First-principles data

CuRh2O4 [No. 227], +1% biaxial strain in the (001) plane | revPBE | largest local spin magnetic moment μ_spin 0.001 μB; vs experiment: unstrained CuRh2O4 (tetragonally distorted spinel, I41/amd): ordered moment = 0.56 μB (powder, for Cu, 4 K, neutron scattering)
MnP-type FeAs [No. 62] | PBE | largest local spin magnetic moment μ_spin 1.535 μB; vs experiment: ordered moment = 0.5 μB (MnP type, for Fe, double-helical spin order)
Li2MnV3O8 [No. 160] | PBEsol | largest local spin magnetic moment μ_spin 4.082 μB
Pb2Ni3F10 [No. 12] | PBE+U | largest local spin magnetic moment μ_spin 1.840 μB
Na2ZnVF7 [No. 74] | r2SCAN | largest local spin magnetic moment μ_spin 1.860 μB
Li2CoCl4 [No. 65], -4.5% biaxial strain in the (001) plane | LDA | largest local spin magnetic moment μ_spin 2.453 μB; vs experiment: unstrained Li2CoCl4 (Cmmm): ordered moment = 2.1 μB (for Co, 1.5 K, zero-field neutron powder diffraction)
Co2HfWO8 [Amm2] | PBEsol (remark: not the ground state) | largest local spin magnetic moment μ_spin 2.871 μB
CrMnSi2 [No. 31], on the lattice of TiMnSi2 | r2SCAN | largest local spin magnetic moment μ_spin 2.529 μB
K6MnCl8 [Fm-3m] | r2SCAN | largest local spin magnetic moment μ_spin 4.547 μB
FeI2, sheet | HSE06 | largest local spin magnetic moment μ_spin 3.580 μB
Sr4Y2Ni2O9 [No. 69] | r2SCAN | largest local spin magnetic moment μ_spin 1.420 μB
Cr3ZnInO8 [No. 186] | r2SCAN | largest local spin magnetic moment μ_spin 2.480 μB
MnS [No. 166] | LDA | largest local spin magnetic moment μ_spin 4.059 μB; vs experiment: MnS (α, Fm-3m): ordered moment = 5 μB (for Mn, low temperature, neutron diffraction)
CaMnC2O6 [No. 148], on the lattice of CaMgC2O6 | PBEsol | largest local spin magnetic moment μ_spin 4.359 μB
Sr2TiMnO6 [No. 123], +2.4% uniaxial strain along [110] | PBEsol (remark: not the ground state) | largest local spin magnetic moment μ_spin 2.325 μB | E_strain 5.533 meV atom⁻¹ | axial stress under uniaxial loading (tensile positive) 6.582 GPa
VO2(R) | PBEsol (remark: doubtful) | largest local spin magnetic moment μ_spin 0.801 μB